First-principles data

As measured, BaSm2Te4 (Pnma) has a volume of 36.07 Å³/atom (diffraction). At the r2SCAN+rVV10 level, BaSm2Te4 [Pnma] shows a V/N of 36.5 Å^3/atom. According to r²SCAN, FrNaPbF₆ [P312, trigonal] has a V/N of 22.1 Å^3/atom. At the r²SCAN level, MnAu₃Zn₂ [P4/mmm, tetragonal] shows a V/N of 15.9 Å^3/atom. At the r²SCAN level, MgPtAl₂ [Cmcm, orthorhombic] shows a V/N of 17.2 Å^3/atom.